DFT results

Compound  Symmetry  Case  Functional  Remark  Result  experiment
Sn2ZnTe3  P-3m1, No. 164  -  SCAN  doubtful  DOS near EF (about ±0.2 eV) 0.206 states/eV per atom  -
Re (rhenium)  P63/mmc, No. 194  -  PBE  -  DOS near EF (about ±0.2 eV) 0.732 states/eV per atom; average Fermi velocity 5.252 10⁵ m/s  -
TiWCo4  F-43m, No. 216  ε_[110] = -3%, uniaxial  revTPSS  -  DOS near EF (about ±0.2 eV) 1.495 states/eV per atom; spin polarisation of the electronic states near the Fermi level -22.85 %; largest atomic spin magnetic moment 0.705 Bohr magnetons  -
NbTiMoN3  Amm2  -1.6% biaxial strain in the (001) plane  LDA  -  DOS near EF (about ±0.2 eV) 0.166 states/eV per atom; strain energy per atom 13.42 meV/atom; mean in-plane stress σ∥ (positive = tensile) -13.44 GPa  -
V6GaSi  Pm-3, No. 200  -  PBEsol  -  DOS near EF (about ±0.2 eV) 1.619 states/eV per atom  -
MnPtSb  P42/mmc, No. 131  -  PBEsol  -  DOS near EF (about ±0.2 eV) 0.460 states/eV per atom; spin polarisation of the electronic states near the Fermi level -11.31 %; largest atomic spin magnetic moment 3.984 Bohr magnetons  MnPtSb (F-43m): ordered moment = 4.02 μB (for Mn, XMCD sum rules)
NbTi3Si4  Pmmm  -  PBEsol  -  DOS near EF (about ±0.2 eV) 0.586 states/eV per atom  -
NbRuO4  Cmmm, No. 65  -  TPSS  -  DOS near EF (about ±0.2 eV) 0.638 states/eV per atom  -
Li3Mg  Fm-3m  -  PBE  -  DOS near EF (about ±0.2 eV) 0.538 states/eV per atom; average Fermi velocity 7.352 10⁵ m/s  -
Ti2ZrMoC4  P2/m, No. 10  -  r2SCAN  -  DOS near EF (about ±0.2 eV) 0.368 states/eV per atom  -
15R-carborundum  -  -  r2SCAN  -  DOS near EF (about ±0.2 eV) 0.106 states/eV per atom  -
zinc-blende FeN  F-43m  at 3 GPa  r2SCAN  doubtful  DOS near EF (about ±0.2 eV) 0.545 states/eV per atom; average Fermi velocity 4.102 10⁵ m/s  -
MgRhGe3  I4mm  on the lattice of LaRhGe3  LAK  -  DOS near EF (about ±0.2 eV) 0.330 states/eV per atom  -
TaNiGa2  I4/mmm, No. 139  constrained to the TaNiAl2 lattice  rev-vdW-DF2  -  DOS near EF (about ±0.2 eV) 1.112 states/eV per atom; average Fermi velocity 2.351 10⁵ m/s; largest atomic spin magnetic moment 0.000 Bohr magnetons  -
Li2AgIn  Fm-3m, No. 225  -  PBEsol  -  DOS near EF (about ±0.2 eV) 0.300 states/eV per atom; average Fermi velocity 11.01 10⁵ m/s; isotropic shear modulus μ (Hill approximation) 20.02 GPa; VRH-averaged elastic modulus E 52.31 GPa; elastic modulus C11 52.46 GPa; elastic modulus C12 41.33 GPa  -
delta-Al3Ni2  P-3m1  -0.8% uniaxial strain along [0001]  PBE  -  DOS near EF (about ±0.2 eV) 0.269 states/eV per atom; strain energy per atom 0.778 meV/atom; σ_uniaxial (tensile > 0) -2.287 GPa  -